monoclinic InGa5N3Sb3 (Cm) was studied in LDA, where its density of electronic states g(E) within roughly 0.4 eV on either side of the Fermi level equals 0.214 states/eV per atom.

cubic lead titanate was studied in vdW-DF-cx, where its calculated direct band gap equals 1.670 eV.

tetragonal Sr2TiRuO6 (P4/mmm) (biaxial ε_∥ = +3.6%, (100) plane) was studied in PET-OMat-S (machine-learned potential), where its cell volume per atom equals 12.9 Å^3/atom.

Within r2SCAN+D3(BJ), YV3O6 (R3) is found to have a magnetic moment of 0.60 μ_B/atom.

Within MACE-MPA-0 (machine-learned potential), tetragonal Ag2GaAlS4 (I-4) is found to have a cell volume per atom of 22.0 Å^3/atom.

rutile GeO2 (P42/mnm) was studied in PBEsol, where its a equals 4.424 Å, its lattice parameter c equals 2.884 Å, its density equals 6.158 g/cm^3, its average nearest-neighbor distance equals 1.883 Å, its shortest Ge–X distance (X in the first shell) equals 1.883 Å and its largest Ge–ligand distance in the first coordination shell equals 1.917 Å. In experiments on it, a = 4.394, c = 2.852 Å (rutile) and the density is 6.279 g/cm³ (rutile structure, 298 K).

orthorhombic TaSiCSn (Pmm2) ([001] axis strained uniaxially by -1%) was studied in PET-MAD-S 1.6 (machine-learned potential), where its cell volume per atom equals 16.8 Å^3/atom.

Within LAK, monoclinic Y6ScGaN8 (P2/m) is found to have a m_h* (harmonic average over directions) of 0.432 m_e.

tetragonal TiHfCN (I-4m2) was studied in SevenNet-0 (machine-learned potential), where its lowest zone-centre optic mode frequency (negative when imaginary) equals 132.6 cm^-1.

monoclinic CuNbO3 (Cc) was studied in r2SCAN, where its shortest interatomic distance involving Cu equals 1.963 Å.

Within r2SCAN+rVV10, monoclinic Ag3In3SnSb (Pm) (remark: doubtful: it includes the strain energy of another functional's geometry) is found to have an enthalpy of formation of 0.05 eV atom⁻¹.

tetragonal MnNi3N (P4/mmm) was studied in LDA (remark: doubtful: it includes the strain energy of another functional's geometry), where its enthalpy of formation equals -0.19 eV atom⁻¹.

Within PBE, Al3Ge2 (P4/mbm) (remark: doubtful) is found to have a density of electronic states g(E) within roughly 0.2 eV on either side of the Fermi level of 0.364 states/eV per atom.

rhombohedral Co2Pt2SnSb (R3m) was studied in SCAN, where its density of electronic states g(E) within roughly 0.2 eV on either side of the Fermi level equals 0.442 states/eV per atom, its spin polarization around the Fermi energy equals -17.72 % and its maximum local spin moment equals 2.100 μB.

hexagonal ZrTiN2 (P-6m2) was studied in PBEsol, where its (ρλ)_ab equals 22.84 10⁻¹⁶ Ω m² and its bulk resistivity × MFP, c direction equals 8.037 10⁻¹⁶ Ω m².

NaGdGa6 (P4/mmm) (-1.5% biaxial strain in the (110) plane) was studied in PW91, where its density of electronic states g(E) within roughly 0.2 eV on either side of the Fermi level equals 0.501 states/eV per atom, its spin polarization around the Fermi energy equals -6.86 % and its maximum local spin moment equals 6.977 μB.

Within r2SCAN, monoclinic Ta5NbC3 (Cm) ((100) plane strained biaxially by -3%, remaining dimensions unchanged) is found to have an average nearest-neighbor distance of 2.144 Å, a shortest C–X distance (X in the first shell) of 2.140 Å and a largest C–ligand distance in the first coordination shell of 2.188 Å.

Within PBE+D3(BJ), trigonal SnPtS3Se (P3m1) (biaxial ε_∥ = +0.8%, (0001) plane) is found to have a cell volume per atom of 21.3 Å^3/atom.

LiTi3S6 (P-3m1) (+1% biaxial strain in the (0001) plane) was studied in GFN1-xTB (tight binding) (remark: doubtful: it relaxed to a cell whose proportions differ from the given one's by over 8%), where its cell volume per atom equals 16.3 Å^3/atom.

Within revTPSS, tetragonal InBN2 (P-4m2) ([110] axis strained uniaxially by +1.5%) is found to have a cell volume per atom of 10.1 Å^3/atom.

orthorhombic HfZrSi2Se8 (Pmm2) (P = 7.5 GPa) was studied in PET-OMat-S (machine-learned potential), where its cell volume per atom equals 21.2 Å^3/atom.

monoclinic HfZr5N6 (P2/m) (biaxial ε_∥ = +1.2%, (001) plane) was studied in PET-OMat-S (machine-learned potential), where its cell volume per atom equals 12.2 Å^3/atom.

Within EDIP (force field), 4H-silicon carbide (biaxial ε_∥ = +1.2%, (0001) plane) is found to have a cell volume per atom of 10.6 Å^3/atom. As measured, unstrained SiC (R3m) has a volume of 10.34 Å³/atom (diffraction).

Within PET-OMAD-S (machine-learned potential), tetragonal Cu4SbAs (P4mm) (+2% [100] uniaxial strain, lateral dimensions fixed) is found to have a strain-induced change in total energy of 2.657 meV/atom and a uniaxial stress (tension positive) of 2.848 GPa.

Within MACE-MPA-0 (machine-learned potential), tetragonal Ge3S2Te (I4/mmm) (remark: without LO-TO splitting) is found to have a highest optical phonon frequency at Γ of 173 cm^-1.

Within PBEsol, a two-dimensional structure of ReSSe (remark: doubtful) is found to have a WF of 4.28 eV.

rhombohedral Ga5AlN6 (R3) was studied in r2SCAN (remark: without LO-TO splitting), where its highest optical phonon frequency at Γ equals 705 cm^-1.

cubic TiTa (Pm-3m) was studied in SCAN, where its density of electronic states g(E) within roughly 0.2 eV on either side of the Fermi level equals 1.897 states/eV per atom and its ⟨v_F⟩ equals 3.967 10⁵ m/s.

MoGeSi (Pnma) (+1.2% biaxial strain in the (001) plane) was studied in PBE, where its density of electronic states g(E) within roughly 0.4 eV on either side of the Fermi level equals 0.116 states/eV per atom.

Within MEAM (force field), hcp Ni (P63/mmc) (+1.6% uniaxial strain along [1-100], other dimensions held) is found to have a lowest zone-centre optic mode frequency (negative when imaginary) of 155.6 cm^-1.

SnTiS2Te2 (Pm) (on the lattice of SnGeS2Te2) was studied in PBE+D3(BJ), where its average nearest-neighbor distance equals 2.539 Å and its ⟨d⟩ from the Ti site to its 3 NNs equals 2.396 Å.

Within PET-OMat-S (machine-learned potential), orthorhombic HfZrTi2O8 (C222) is found to have a cell volume per atom of 13.0 Å^3/atom.